Calculated properties

Sr3FeRuO7 [I4mm] was studied in r2SCAN+U, where its E_form equals -2.40 eV per atom.
Within r2SCAN meta-GGA, LiAlO2 [P2/m] is found to have a K0 of 175 GPa.
Within r2SCAN meta-GGA, ScAgSi [P-62m] is found to have a modulus of rigidity of 68 GPa and an E-modulus of 168 GPa.
Within r2SCAN+rVV10, Cl13Fe3K3 [P2, monoclinic] (remark: the magnetic order is undecided) is found to have a max. atomic moment of 3.81 μ_B, a magnetization of 0.09 T and a min(E_non-FM) − EFM of -3 meV per magnetic atom.
As measured, Cs2NaBiF6 (Fm-3m) has a volume of 19.40 Å³/atom (diffraction). Within DFT (PBE), elpasolite Cs2NaBiF6 [Fm-3m] is found to have a mean atomic volume of 20.5 Å3/atom.
Mg2MnO3 [Cmc21, orthorhombic] was studied in r2SCAN+U, where its max. atomic moment equals 4.05 μ_B, its magnetization equals 0.00 T and its min(E_non-FM) − EFM equals -34 meV per magnetic atom.
Experimentally, FLi (NaCl structure, Fm-3m) has a cohesive energy of 4.26 eV per atom. Experimentally, FLi (NaCl type, Fm-3m) has a density of 2.64 g/cm³. Within r2SCAN meta-GGA, FLi [P-6m2, hexagonal] is found to have a D_calc of 2.60 g/cm^3 and a cohesive energy per atom of 4.26 eV per atom.
HSeY [P63/mmc, hexagonal] was studied in HSEsol, where its magnetization M equals 0.00 μ_B/atom.
Within r2SCAN meta-GGA, AsPScZr [P4/mmm, tetragonal] is found to have a magnetization M of 0.00 μ_B/atom.
Within r2SCAN meta-GGA, TlBa2O3Br [P4/nmm] is found to have a magnetization M of 0.00 μ_B/atom.
Within r2SCAN+U, BaLaCo2O5 [Pmma] is found to have a D_calc of 6.44 g/cm^3 and a ΔE vs. competing phases of 2 meV/atom.
HfLuNbO6 [Pc, monoclinic] was studied in DFT (PBE), where its D_calc equals 8.33 g/cm^3, its ΔE vs. competing phases equals 36 meV/atom and its cohesive energy per atom equals 7.23 eV per atom.
Li3O7 [Imm2, orthorhombic] was studied in r2SCAN meta-GGA (remark: the magnetic order is undecided), where its max. atomic moment equals 0.43 μ_B, its magnetization equals 0.35 T, its absolute spin polarisation at the Fermi level equals 100 % and its min(E_non-FM) − EFM equals 1 meV per magnetic atom.
Within r2SCAN meta-GGA, AsMnPd2 [I4/mmm, tetragonal] is found to have an E_form of -0.36 eV per atom.
Within r2SCAN+U, CrLiO5S [C2/c, monoclinic] is found to have a max. atomic moment of 2.25 μ_B, a magnetization of 0.00 T and a min(E_non-FM) − EFM of -42.2 meV per magnetic atom.
Ag2BaGeS4 [I-42m, tetragonal] was studied in HSE06 hybrid DFT, where its calculated min. direct gap equals 2.09 eV.
BeCu2 [Pnma, orthorhombic] (nonmagnetic calculation) was studied in r2SCAN meta-GGA, where its K0 equals 158 GPa.
Within r2SCAN+rVV10, CN4Th2 [P-3m1, trigonal] is found to have a D_calc of 7.77 g/cm^3 and a cohesive energy per atom of 7.16 eV per atom.
C2MoTi [R-3m, rhombohedral] was studied in r2SCAN meta-GGA, where its D_calc equals 6.85 g/cm^3, its cohesive energy per atom equals 6.91 eV per atom and its total DOS at the Fermi energy equals 0.31 per eV per atom.
Mo5O14Cl2 [Cm] was studied in r2SCAN meta-GGA, where its D_calc equals 3.95 g/cm^3, its ΔE vs. competing phases equals 29 meV/atom and its cohesive energy per atom equals 5.29 eV per atom.
Within HSE06 hybrid DFT, ScSe3Y [Pnma, orthorhombic] is found to have a calculated min. direct gap of 2.34 eV.
BaLi2O4Ti [I-42m, tetragonal] was studied in HSE06 hybrid DFT, where its calculated min. direct gap equals 6.26 eV.
Within r2SCAN meta-GGA, CNa2Sb2Ta2 [I4/mmm, tetragonal] is found to have a D_calc of 7.39 g/cm^3, a ΔE vs. competing phases of 231 meV/atom, a cohesive energy per atom of 4.73 eV per atom and a total DOS at the Fermi energy of 0.45 per eV per atom.
HfSi4Zr [I-4m2, tetragonal] was studied in r2SCAN meta-GGA, where its mean atomic volume equals 16.5 Å3/atom.
Within G0W0 from r2SCAN (without spin-orbit coupling, for such light atoms), Al2CO [Pmc21] is found to have a calculated direct bandgap Eg,dir (G0W0 with SOC) of 4.19 eV and a calculated energy difference between the lowest direct and fundamental quasiparticle gaps (G₀W₀ including spin–orbit coupling) of 0.03 eV.
Within r2SCAN+U, CrFeO6Te [P-421m, tetragonal] is found to have a calculated min. direct gap of 1.79 eV.
Within DFT (PBE), As3Ru [Im-3, cubic] is found to have an E_form of -0.19 eV per atom.
MoO6W [P3, trigonal] was studied in r2SCAN meta-GGA, where its magnetization M equals 0.00 μ_B/atom.
ScWO4 [Cmmm] was studied in r2SCAN+U, where its mean atomic volume equals 11.7 Å3/atom.
Br [I4/mmm, tetragonal] was studied in r2SCAN+D3, where its magnetization M equals 0.00 μ_B/atom.
As measured, MnSn(BO3)2 (R-3) has a density of 4.73 g/cm³ (tusionite). MnSn(BO3)2 [R-3] was studied in r2SCAN+U, where its D_calc equals 4.77 g/cm^3 and its ΔE vs. competing phases equals -22 meV/atom.
Within HSEsol, Al2BaSe4 [Cccm, orthorhombic] is found to have a magnetization M of 0.00 μ_B/atom.